PBEsol predicts that Al$_{8}$Fe$_{4}$Th (space group I4/mmm) (ε_[110] = +0.75%, uniaxial) has a density of states within about 0.4 eV of the Fermi level of 0.582 states/eV per atom, a spin polarisation near the Fermi level of -28.18 %, a largest spin moment on one atom of 1.397 μB, an energy relative to the unstrained cell of 0.564 meV/atom and a uniaxial stress, positive in tension of 1.618 GPa. In experiments on unstrained Al8Fe4Th (I4/mmm), the ordered moment is 1 μB (powder, for Fe, 1.5 K, neutron diffraction).